iron diantimonide (FeSb$_{2}$) (I4/mcm) by DFT-PBEsol => density 8.659 g/cm³, mean distance to the nearest neighbour 2.775 Å, lattice constant a 6.446 Å, lattice constant c 5.527 Å, mean distance from the Sb site to its 15 nearest neighbours 3.200 Å [measured: FeSb2 (marcasite, Pnnm): density 8.27 g/cm³ (from X-ray cell)]
InScCO (R$\bar{3}$m) by DFT (r2SCAN) => density 5.566 g/cm³, mean distance to the nearest neighbour 2.223 Å, lattice constant a 3.433 Å, lattice constant c 32.92 Å, mean distance from the In site to its 4 nearest neighbours 2.207 Å
ZrPtS3Te (P3m1) by r2SCAN+rVV10 => density 6.208 g/cm³, mean distance to the nearest neighbour 2.532 Å, lattice constant a 3.653 Å, lattice constant c 11.80 Å, mean distance from the Pt site to its 6 nearest neighbours 2.415 Å
PbMnF6 (R-3m) by hybrid DFT (HSE06) => density 5.979 g/cm³, mean distance to the nearest neighbour 1.919 Å, lattice constant a 7.247 Å, lattice constant c 6.891 Å, mean distance from the Pb site to its 12 nearest neighbours 2.756 Å
AlRh$_{5}$CoMo (Pmmm) by DFT (r2SCAN) => density 10.79 g/cm³, mean distance to the nearest neighbour 2.638 Å, lattice constant a 3.732 Å, lattice constant b 5.322 Å, lattice constant c 5.394 Å, mean distance from the Al site to its 12 nearest neighbours 2.670 Å
molybdenum diarsenide (MoAs$_{2}$) (Fd$\bar{3}$m) by DFT (r2SCAN) => density 2.618 g/cm³, mean distance to the nearest neighbour 2.330 Å, lattice constant a 10.76 Å, mean distance from the As site to its 2 nearest neighbours 2.330 Å
BiSn$_{2}$Ca (P4/mmm) by DFT (r2SCAN) => density 7.171 g/cm³, mean distance to the nearest neighbour 3.338 Å, lattice constant a 4.720 Å, lattice constant c 5.056 Å, mean distance from the Bi site to its 12 nearest neighbours 3.418 Å
WCs$_{2}$OCl$_{5}$ (I4mm) by DFT (r2SCAN) => density 3.965 g/cm³, mean distance to the nearest neighbour 2.524 Å, lattice constant a 7.149 Å, lattice constant c 10.54 Å, mean distance from the Cs site to its 12 nearest neighbours 3.641 Å
ZrLuGe$_{4}$ (Pm) by DFT (r2SCAN) => density 8.081 g/cm³, mean distance to the nearest neighbour 2.690 Å, lattice constant a 3.864 Å, lattice constant b 3.791 Å, lattice constant c 8.046 Å, β of the conventional cell 103.9 °
NiTaSi (P$\bar{6}$m2) by DFT (r2SCAN) => density 11.04 g/cm³, mean distance to the nearest neighbour 2.418 Å, lattice constant a 3.924 Å, lattice constant c 3.021 Å, mean distance from the Si site to its 3 nearest neighbours 2.265 Å
scheelite-type yttrium orthovanadate by DFT (r2SCAN) => density 4.770 g/cm³, mean distance to the nearest neighbour 1.832 Å, lattice constant a 5.034 Å, lattice constant c 11.20 Å, mean distance from Y to its 8 nearest neighbours 2.368 Å [measured: a = 5.032, c = 11.233 Å (powder, synchrotron X-ray diffraction); YVO4 (zircon type, I41/amd): density 4.25 g/cm³ (synthetic)]
AlNb (Pnma) by DFT (r2SCAN) => density 5.944 g/cm³, mean distance to the nearest neighbour 2.744 Å, lattice constant a 5.251 Å, lattice constant b 4.626 Å, lattice constant c 5.515 Å, mean distance from Nb to its 12 nearest neighbours 2.884 Å